DFT results

Within PBE0, LaScNb₂O₈ (space group I4̄, No. 82) is found to have a computed band gap of 5.8 eV.

Within GLLB-SC, ZnCdTe₂ (space group P3m1, No. 156) (1:1 superlattice) is found to have a hole mass (harmonic mean over directions) of 0.220 m_e.

Within PBEsol, GaAlP₂ (space group P4̄m2, No. 115) is found to have a lattice constant a of 3.858 Å, a lattice constant c of 5.452 Å, a density of 3.246 g/cm³, a mean distance to the nearest neighbour of 2.361 Å and a mean distance from P to its 4 nearest neighbours of 2.362 Å.

Cd₂Zn₂S₃Te (space group Pmm2, No. 25) was studied in PBE, where its formation energy equals -0.6 eV/atom.

Within rSCAN, CoIr (space group R3̄m, No. 166) (1:1 superlattice) (remark: not the ground state; doubtful) is found to have a volume of 13 Å³/atom.

Within PBE+D3(BJ), a sheet of VTeSe (two layers, parallel, Se over Te) (remark: doubtful) is found to have a density of states within about 0.2 eV of the Fermi level of 0.330 states/eV per atom and a spin polarisation near the Fermi level of -20.28 %.

Pd₂Fe₂CoPtNi₂ (space group Pmmm, No. 47) (2:2 superlattice) was studied in PBEsol, where its density of states within about 0.4 eV of the Fermi level equals 0.876 states/eV per atom, its spin polarisation near the Fermi level equals -58.03 % and its largest spin moment on one atom equals 3.134 μB.

A 2D slab of BiSbSe₂Te (2L, θ = 180°, Se atop Se) was studied in HSEsol (remark: doubtful), where its ionization potential equals 5.8 eV.

Li₂SrTaNbO₇ (space group P4/mmm, No. 123) (2:2 superlattice) was studied in SevenNet-0 (machine-learned potential), where its formation energy equals -2.7 eV/atom.

GaAlSbAs (space group Cm) (2 + 2 superlattice) was studied in PET-MAD-S 1.6 (machine-learned potential), where its volume equals 26 Å³/atom.

cubic perovskite MgRbF₃ was studied in PBE, where its computed band gap equals 6.9 eV.

Within PBE, ZrSnSe₂S₂ (space group Cmmm, No. 65) (3:3 superlattice) is found to have a density of states within about 0.4 eV of the Fermi level of 0.206 states/eV per atom.

Within optB88-vdW, a sheet of GeSc2Se2Te2 (remark: doubtful) is found to have an electron affinity of 5.3 eV.

Within r2SCAN, Ta₂CN (space group P6̄2m, No. 189) (1:1 superlattice) is found to have a density of states within about 0.4 eV of the Fermi level of 0.311 states/eV per atom.

Within PBEsol, CoNiAgCuSn4 (space group Pm) (2 + 2 superlattice) is found to have a density of 8.655 g/cm³, a mean distance to the nearest neighbour of 2.566 Å, a lattice constant a of 5.215 Å, a lattice constant b of 4.029 Å, a lattice constant c of 13.95 Å and a β of the conventional cell of 90.06 °.

Al₂GaP₂As (space group Imm2, No. 44) was studied in PET-MAD-S 1.6 (machine-learned potential), where its volume equals 21 Å³/atom.

MgZnCd₂O₄ (space group Cm, No. 8) (1:1 superlattice) was studied in revPBE+D3(BJ) (remark: doubtful: it includes the strain energy of another functional's geometry), where its formation energy equals -1.4 eV/atom.

Within optB88-vdW, a 2D slab of PtNiSe₂ (2L, θ = 180°, Se atop Ni) (remark: doubtful) is found to have a work function of 5.1 eV.

Within optB88-vdW, AlCdC2Ni6 (space group P4/mmm) (2 + 2 superlattice) (remark: doubtful: it includes the strain energy of another functional's geometry) is found to have a formation energy of -0.1 eV/atom.

Within SevenNet-0 (machine-learned potential), InB₂P₂As (space group I4̄m2, No. 119) is found to have a formation energy of -0.1 eV/atom.

Within PBEsol, LaScTaNbO₈ (space group Cm, No. 8) (2:2 superlattice) is found to have a mean distance from Ta to its 6 nearest neighbours of 1.989 Å and a mean distance from Nb to its 6 nearest neighbours of 1.990 Å.

InGa₂PSb₂ (space group P3m1, No. 156) was studied in PBE (remark: doubtful: it includes the strain energy of another functional's geometry), where its formation energy equals -0.2 eV/atom.

A 2D slab of PtSSe (parallel bilayer, S-on-S stacking) was studied in HSE06, where its computed smallest direct gap equals 1.565 eV.

Within HSEsol, a 2D slab of iron diiodide (FeI₂) (remark: doubtful: this k-mesh is coarse for a metal) is found to have a work function of 5.2 eV.

A 2D slab of BiSbTe₃ (2L, θ = 180°, Te atop Te) was studied in PBE+D3(BJ), where its lattice constant a equals 4.290 Å, its mean distance to the nearest neighbour equals 3.052 Å, its height between the outermost atoms equals 18.77 Å and its spacing of the two layers' centres equals 11.27 Å.

CdHg₂Zn₃Se₃S₃ (space group Cm, No. 8) (1:1 superlattice) was studied in Stillinger-Weber (force field), where its elastic Debye temperature equals 250.6 K.

Within PBE+D3(BJ), a 2D slab of BiSbSTe₂ (parallel bilayer, Te-on-Te stacking) (remark: doubtful) is found to have an ionization potential of 5.9 eV.

TiPtSe₂Te₂ (space group P3m1, No. 156) (1:1 superlattice) was studied in r2SCAN (remark: doubtful), where its density of states within about 0.4 eV of the Fermi level equals 0.326 states/eV per atom.

Within PBE, HfZrN2 (space group C2/m) is found to have a volume of 12 Å³/atom.

RuPtNi₂Si₂Ge₂ (space group Pm, No. 6) (1:1 superlattice) was studied in MACE-MPA-0 (machine-learned potential), where its formation energy equals -0.4 eV/atom.

A 2D slab of GeBiSbS₄ was studied in rSCAN (remark: doubtful: it includes the strain energy of another functional's geometry), where its formation energy equals -0.2 eV/atom.

Within PBEsol, L21 Ni₂MnIn is found to have a magnetic moment of 1.0 μB/atom. Experiment gives it a saturation moment per atom of 1.1 μB (powder, ground-state spontaneous magnetisation).